Computed values

* ordered In$_{0.5}$Ga$_{0.5}$As in No. 38: r2SCAN+rVV10 transverse wave speed c$_{T}$ in a polycrystalline solid 2.565 km s⁻¹, θ$_{D}$ from the mean sound velocity 289.9 K
* Ti$_{3}$V$_{3}$GeSi$_{2}$ in No. 189: PBEsol electronic density of states near the Fermi level (within about 0.2 eV) 1.024 states/eV per atom, spin polarization near E$_{F}$ 40.40 %, maximum local spin moment 0.484 Bohr magnetons
* spinel tricobalt tetrasulfide: PBEsol V/N 13.7 Å³ per atom; vs measured: volume 14.84 Å³/atom (diffraction)
* SnGeO3 in R32: PBE V/N 12.9 Å³ per atom
* lithium zinc thiophosphate in No. 82: PBEsol formation enthalpy -0.68 eV atom⁻¹
* TaPbSe$_{2}$ in No. 187: PBE V/N 25.0 Å³ per atom; vs measured: volume 23.96 Å³/atom (diffraction)
* Cu$_{2}$Cd$_{5}$ in No. 194, +1.5% axial strain along [0001] at fixed cross-section: PBE computed band gap 0.00 eV
* Y$_{3}$Ni$_{6}$Si$_{2}$ in No. 229: PBE V/N 15.4 Å³ per atom
* AgAl in No. 166, under uniaxial strain of -3% in the [1-100] direction: PBE electronic density of states near the Fermi level (within about 0.2 eV) 0.326 states/eV per atom
* CoNi$_{7}$Si$_{3}$Ge in No. 6: PET-OMat-S (machine-learned potential) shear modulus (VRH average) 66.37 GPa, isotropic Young's modulus in the Voigt–Reuss–Hill (VRH) scheme 178.3 GPa
* antifluorite beryllium carbide: PBEsol lowest zone-centre optic mode frequency (negative when imaginary) 647.9 1/cm
* Al5PAs2Sb2 in R3m: PET-OMat-S (machine-learned potential) formation enthalpy -0.32 eV atom⁻¹
* LaZn$_{3}$B in No. 221, under an applied pressure of 4 GPa: PET-OMat-S (machine-learned potential) V/N 16.8 Å³ per atom
* Zn$_{3}$In$_{2}$S$_{6}$ in No. 156, +2.25% axial strain along [1-100] at fixed cross-section: LDA (remark: doubtful: the gap is so narrow that the bands may be crossed or inverted) computed smallest valence-to-conduction band gap at the same k-point 0.083 eV; vs measured: unstrained Zn3In2S6 (P3m1): band gap 2.8 eV (optical absorption)
* Y$_{2}$GeMoS$_{8}$ in No. 119: PBEsol V/N 24.2 Å³ per atom
* HfZrSnO₆ in P3m1, at 5 gigapascals: PBEsol CBM effective mass 0.68 mₑ
* monoclinic hafnium oxide in No. 14, under an applied pressure of 9 GPa: PBEsol static dielectric constant κ 16.5; vs measured: HfO2 (monoclinic, P21/c) at ambient pressure: static permittivity 17
* wurtzite ZnS in P63mc, +2.4% biaxial strain in the (0001) plane: PBE+D3 computed band gap 2.08 eV; vs measured: unstrained ZnS (2H, P63mc): band gap 3.91 eV (2 K, gap at Gamma)
* AlPS2Te2 in C2, -1.5% biaxial strain in the (001) plane: PBE+D3(BJ) a-axis length 8.247 Å, c-axis lattice parameter 6.000 Å, volumetric mass density 3.720 g/cc, mean nearest-neighbour (NN) spacing 2.250 Å, shortest Te–neighbor distance in the first coordination shell 2.470 Å, longest Te–X distance (X = first-shell neighbor) 2.604 Å
* MoReS$_{4}$, 2D sheet, biaxial strain ε$_{∥}$ = +2.4%: RPBE WF 4.29 eV
* BaPbSn2O6 in I4mm: PBEsol volumetric mass density 8.113 g/cc, mean nearest-neighbour (NN) spacing 2.175 Å, a-axis length 5.808 Å, c-axis lattice parameter 8.226 Å, average Sn-site bond length (5 nearest neighbors) 2.053 Å
* Ba2LaTaO6 in R-3: HSE03 computed smallest valence-to-conduction band gap at the same k-point 5.064 eV
* ordered Sn$_{0.5}$Si$_{0.5}$C in No. 156, P3m1 ordering, 12% unlike pairs: r2SCAN+rVV10 (remark: doubtful: it includes the strain energy of another functional's geometry) formation enthalpy 0.35 eV atom⁻¹
* HgZnSSe in No. 156: MS2 (remark: doubtful: the gap is so narrow that the bands may be crossed or inverted) computed smallest valence-to-conduction band gap at the same k-point 0.049 eV
* SnPtS$_{4}$, 2D sheet, biaxial strain ε$_{∥}$ = +2%: rSCAN valence band maximum below the vacuum level 6.64 eV
* TaReS$_{2}$Se$_{2}$ in No. 156: r2SCAN+rVV10 net magnetization 0.09 Bohr magnetons per atom
* iron monoantimonide in No. 63: PW91 electronic density of states near the Fermi level (within about 0.4 eV) 0.916 states/eV per atom, maximum local spin moment 2.112 Bohr magnetons
* titanium nitride: MS2 stiffness matrix element C44 169.2 GPa, ν$_{H}$ 0.229, longitudinal sound velocity v$_{l}$ (polycrystalline) 10.35 km s⁻¹, transverse wave speed c$_{T}$ in a polycrystalline solid 6.141 km s⁻¹, θ$_{D}$ from the mean sound velocity 956.4 K; vs measured: C44 170 GPa (cubic), Poisson's ratio 0.25, longitudinal speed of sound 9.4 km/s (Brillouin scattering), transverse speed of sound 5.72 km/s (Brillouin scattering), Debye temperature 650 K
* ordered Cs$_{0.5}$Na$_{0.5}$F in No. 123: HSE06@PBE computed smallest valence-to-conduction band gap at the same k-point 6.071 eV
* K$_{2}$AgVS$_{4}$ in No. 70: r2SCAN V/N 26.2 Å³ per atom; vs measured: volume 26.18 Å³/atom (diffraction)
* KLaHf2O6 in Amm2: SevenNet-l3i5 (machine-learned potential) lowest zone-centre optic mode frequency (negative when imaginary) -27.79 1/cm
* MgZr2O5 in Cmcm: MACE-MPA-0 (machine-learned potential) lowest zone-centre optic mode frequency (negative when imaginary) 71.10 1/cm